At the r²SCAN level, Dy₄AsS₃ (Pm3̄m) shows a shear modulus of 57 GPa and a Young's modulus of 144 GPa.
At the r²SCAN level, TaCo₃Ga₂ (P3̄m1) shows a bulk modulus of 204 GPa.
According to r²SCAN, DyWB₄ (Pbam) has a density of 10.21 g/cm³ and an energy above competing phases of -46 meV/atom.
According to r²SCAN, a (100)-oriented surface of La₃YSc₄O₁₂ (Pm) has a surface energy of 1.4 J/m2.
According to ensemble Monte Carlo (on r2SCAN's valleys corrected by HSE06, with an input set by hand), Ba₂HgO₃ (R3̄m) (bands: hse06, direction: fastest, kelvin: 600, field: 100, length: 50, deformation: 0.5) (remark: with an input chosen by hand, still rising where the simulation ends) has a maximum drift velocity of electrons at 600 K of 0.39 10⁷ cm/s.
According to r²SCAN, a (0001)-oriented surface of Sc₆VO₁₂ (R3̄) has a work function of 6.6 eV.
According to r²SCAN, ZrTi₃N (Pm3̄m) has a mean ε2 of the transitions between bands from 800 to 2500 nm of 36.0, a mean absorption of a small sphere in water from 700 to 1350 nm of 5.22 μm² per μm³ and a mean absorption of a small sphere in water from 400 to 700 nm of 12.1 μm² per μm³.
At the the Boltzmann equation for a metal (on r2SCAN's electron-phonon coupling, with PBEsol's spin-orbit correction) level, HfTaN (P4/nmm) shows a mean free path of electrons at 300 K in r2SCAN, with any correction for spin-orbit coupling of 5.1 nm, a phonon-limited resistivity at 300 K of 29.37 μΩ cm, a resistivity at 300 K of a square wire 8 nm wide in r2SCAN, with any correction for spin-orbit coupling of 44.1 μΩ cm, a Drude lifetime of the electrons at 300 K in r2SCAN, with any correction for spin-orbit coupling of 7.2 fs, a ratio of the highest to the lowest resistivity by direction in r2SCAN, with any correction for spin-orbit coupling of 1.27 and a phonon-limited resistivity at 300 K along the best direction in r2SCAN, with any correction for spin-orbit coupling of 27.28 μΩ cm.
According to HSE06+D3, Ga₂Se₅ (C2/c) has a volume of 24 Å³/atom.
At the anisotropic Eliashberg theory in r2SCAN level, Er₂NiS (Cmcm) shows a superconducting temperature by anisotropic Eliashberg theory in r2SCAN, with any correction for spin-orbit coupling of 2.0 K.
At the r²SCAN level, Ni₇Cu (Fm3̄m) shows a width of the hyperbolic range of photon energy of 0.00 eV, a chroma C* of 1, a lightness L* of 85, a redness a* of 1, a yellowness b* of -1 and a least plasma energy over polarisations of 6.71 eV.
According to r2SCAN's bands fitted to HSE06's (with spin-orbit coupling), chalcopyrite MgSnAs2 (I-42d) has a band gap of the bands used, in HSE06 with spin-orbit coupling of 1.20 eV.
At the r²SCAN level, Ba₃(BO₃)As (P6₃/mmc) shows an electronic permittivity by r2SCAN of 4.84.
At the r²SCAN level, Li₅Cu₂Ni₃O₁₀ (P1̄) shows a density of 4.94 g/cm³, an energy above competing phases of 52 meV/atom and a cohesive energy of 4.32 eV/atom.
According to the bands' velocities (r2SCAN, with PBEsol's spin-orbit correction), BaIrIn₂ (Cmcm) has a plasma energy in r2SCAN of 3.25 eV.
According to strained cells' levels (r2SCAN, without spin-orbit coupling), Cd₂BeTe₃ (Cc) has an electrons' deformation potential of 5.7 eV.
At the PBEsol level, SrCoGa₄ (Pmma) shows an energy of formation of -0.4 eV/atom.
At the r²SCAN level, YAl (Pm3̄m) shows a density of 4.12 g/cm³, a cohesive energy of 4.29 eV/atom and a states at Fermi level of 0.315 per eV per atom. Experimentally, YAl (Cmcm) has a density of 3.921 g/cm³ (X-ray density).
At the AMSET (on r2SCAN's bands) level, chalcopyrite copper aluminum ditelluride shows a mobility of electrons in the photodiode of 268.9 cm²/(V s) and a mobility of holes in the photodiode of 195.6 cm²/(V s).
At the r2SCAN+rVV10 level, KCuZrS₃ (Cmcm) shows an energy of formation of -1.5 eV/atom.
At the r²SCAN level, α-zirconium shows an energy of formation of 0.0 eV/atom.
According to r2SCAN+D4, a (0001)-oriented surface of TaSe (R3̄m) has a work function of 4.9 eV.
At the Slack's formula on r2SCAN's elastic constants level, Ca₂Ga₄Si₅O₁₈ (Cccm) shows a lattice thermal conductivity at 300 K by Slack's formula of 1.44 W/(m K).
At the r²SCAN level, LiLaNdSbO6 (P-1) shows an energy of formation of -2.9 eV/atom.
At the r²SCAN level, AgCdTe₄ (P2₁/c) shows an energy of formation of -0.2 eV/atom.
At the r²SCAN level, CaLu₂O₄ (Cmcm) shows a lattice thermal conductivity along a at 300 K by the Boltzmann equation in r2SCAN of 10.05 W/(m K), a lattice thermal conductivity along b at 300 K by the Boltzmann equation in r2SCAN of 5.64 W/(m K), a lattice thermal conductivity along c at 300 K by the Boltzmann equation in r2SCAN of 5.15 W/(m K), a free path beyond which half of the heat is carried at 300 K by the Boltzmann equation in r2SCAN of 23.7 nm, a mean lattice thermal conductivity with one isotope of each element at 300 K by the Boltzmann equation in r2SCAN of 6.96 W/(m K) and a share of the heat-carrying phonons' scattering that is by four-phonon collisions at 300 K by the Boltzmann equation in r2SCAN of 10.9 %.
At the r2SCAN, at 300 K with vibrations level, M-type gadolinium tantalate (C2/c) shows a volume at 300 K with vibrations by r2SCAN of 12.77 Å³ per atom. Measurements on GdTaO4 (P2/c) find a volume of 12.61 Å³/atom (diffraction).
At the Meep, on r2SCAN+U+rVV10 with the gap of HSE06 level, α-VTeO4 (P21/c) shows a wire-grid extinction ratio at 365 nm of 0.3 dB and a wire-grid transmittance at 365 nm of 96 %.
According to r2SCAN+rVV10, a (101̄7)-oriented surface of Ho₅TeS₄ (R3̄m) has a surface energy of 0.9 J/m2.
According to r2SCAN+U, weberite-type Ba₂U₂O₇ has a volume of 17 Å³/atom.
At the DD-r2SCANH level, γ-calcium sulfate (P6₂22) shows a calculated band gap of 10.4 eV.
At the r²SCAN level, a (301)-oriented surface of TaMo₂Be₂ (P4/mbm) shows a work function of 4.4 eV.